crystal & symmetry & system & method & remark & result & experiment \\
\hline
ordered Rb₀.₅K₀.₅CaSb & P4mm & - & evGW0@PBEsol & - & calculated direct gap Eg,dir 2.479 eV & - \\
CaMg5Sb4 & P-3m1 & on the lattice of CaMg5As4 & HSE06 & - & calculated direct gap Eg,dir 2.138 eV & - \\
silver gallium iodide AgGaI₄ & I4̄ & at a pressure of 3 GPa & PBEsol & - & calculated direct gap Eg,dir 1.824 eV & - \\
PbHfO3 & R-3 & - & LDA & - & calculated direct gap Eg,dir 3.661 eV & PbHfO3 (perovskite, Pbam): band gap 3.4 eV (optical measurement) \\
ordered In₀.₅Al₀.₅N & R3̄m & - & LDA & - & calculated direct gap Eg,dir 2.148 eV & In0.5Al0.5N (alloy, wurtzite, P63mc): optical gap 2.56 eV (film, sputtered on sapphire, degenerate n-type 10^20-10^21 cm-3, Burstein-Moss shifted) \\
ordered Mg₀.₂Cd₀.₈Se & R3m & (0001)-plane biaxial strain: +2.4%, cell clamped out of plane & HISS & - & calculated direct gap Eg,dir 2.030 eV; E_strained − E_unstrained 11.99 meV per atom; mean in-plane normal stress in the tension-positive convention 2.716 GPa & - \\
ordered Cd₀.₆Hg₀.₄Se & I4̄m2 & under uniaxial strain of +1% in the [100] direction & HSE12 & - & calculated direct gap Eg,dir 0.979 eV; E_strained − E_unstrained 0.427 meV per atom; axial stress under uniaxial loading (tensile positive) 0.474 GPa & - \\
BaCaAg2Te2F2 & P4mm & at 1 GPa & GLLB-SC & - & calculated direct gap Eg,dir 2.701 eV & - \\
BeNaAgSiSe₄ & I4̄ & -2.4% [110] uniaxial strain, lateral dimensions fixed & HSE06 & - & calculated direct gap Eg,dir 2.775 eV & - \\
bismuth zirconium oxide Bi₂ZrO₅ & Cmc2₁ & - & LC-ωPBE & - & calculated direct gap Eg,dir 8.742 eV & - \\
ceria (CeO₂) & Fm3̄m & +1.5% [001] uniaxial strain, lateral dimensions fixed & HSE06 & - & calculated direct gap Eg,dir 3.572 eV & unstrained CeO2 (cubic fluorite, Fm-3m): smallest direct gap 3.27 eV (powder, UV-vis absorption) \\
SrZrSi2O7 & C2 & +2% biaxial strain in the (001) plane, other dimensions held & HSE06 & - & calculated direct gap Eg,dir 6.293 eV & - \\
thallium scandium cadmium fluoride TlScCdF₆ & P312 & - & r2SCANh & - & calculated direct gap Eg,dir 5.686 eV & - \\
CaMg₂NP & P4/mmm & - & N12-SX & - & calculated direct gap Eg,dir 1.013 eV & - \\
YTeBr & P4/nmm & - & HSE06 & - & calculated direct gap Eg,dir 1.393 eV & - \\
cesium silver rhodium chloride Cs₂AgRhCl₆ & P3̄m1 & (101̄0) biaxial strain, ε = -1% & LDA & - & calculated direct gap Eg,dir 1.259 eV & - \\
SiC & P42/mnm & -2% uniaxial strain along [100] & PBE0 & - & calculated direct gap Eg,dir 4.374 eV & unstrained SiC (3C, F-43m): smallest direct gap 6.0 eV (298 K) \\
Al₆P₅As & C222 & under uniaxial strain of +0.8% in the [010] direction & DD-r2SCANH & - & calculated direct gap Eg,dir 2.389 eV & - \\
In3AlS6 & Cm & +3.6% shear strain between [100] and [010] & rVV10 & doubtful: the cells may differ in a second way, such as a distortion that only some of them made, so their differences needn't come from the stated change & calculated direct gap Eg,dir 1.015 eV & - \\
In2AlAs3 & P3m1 & on the lattice of In2AlP3 & r2SCAN & - & calculated direct gap Eg,dir 1.297 eV & - \\
ordered Hf₀.₂Zr₀.₈S₀.₆Se₁.₄ & P3m1 & under uniaxial strain of +1% in the [112̄0] direction & HSE06+D3(BJ) & - & calculated direct gap Eg,dir 1.577 eV & - \\
WMoSe4 & Cm & at 6 GPa & HSE06+D3 & - & calculated direct gap Eg,dir 1.743 eV & WMoSe4 (alloy, P63/mmc) at ambient pressure: smallest direct gap 1.6 eV (80 K, reflectance) \\
ordered Mg₀.₁₂₅Cd₀.₈₇₅S₀.₁₂₅Se₀.₈₇₅ & P3m1 & - & HSE06 & - & calculated direct gap Eg,dir 1.707 eV & - \\
Ra₂ZnSeO₆ & Fm3̄m & - & HSE06 & - & calculated direct gap Eg,dir 1.086 eV & - \\
strontium tin tungsten oxide SrSnWO₆ & P312 & - & r2SCAN+D3(BJ)-ATM & - & calculated direct gap Eg,dir 3.194 eV & - \\
K2RuO2Cl4 & I4/mmm & - & GW (G0W0@r2SCAN) & - & calculated direct gap Eg,dir 4.165 eV & - \\
VPO₅ & P4/nmm & - & GW (G0W0@HSE06) & - & calculated direct gap Eg,dir 4.438 eV & - \\
ordered Cs₀.₅Na₀.₅MgSb₀.₂₅As₀.₇₅ & I4mm & (001)-plane biaxial strain: -3.6%, cell clamped out of plane & B1WC & - & calculated direct gap Eg,dir 1.699 eV & - \\
Nb2W2O11 & R-3m & - & TASK & - & calculated direct gap Eg,dir 3.311 eV & - \\
ordered Cd₀.₈Hg₀.₂Se & R3m & at a pressure of 8 GPa & HSE06 & - & calculated direct gap Eg,dir 1.191 eV & - \\
ordered Mg₀.₂₅Zn₀.₇₅S & P4̄m2 & - & PBEsol0 & - & calculated direct gap Eg,dir 4.096 eV & Mg0.25Zn0.75S (alloy, P63mc): band gap 3.95 eV (film, 300 K, optical transmission) \\
NaBrF₂ & P6₃/mmc & -1.5% [0001] uniaxial strain, lateral dimensions fixed & PBEsol & - & calculated direct gap Eg,dir 1.601 eV & - \\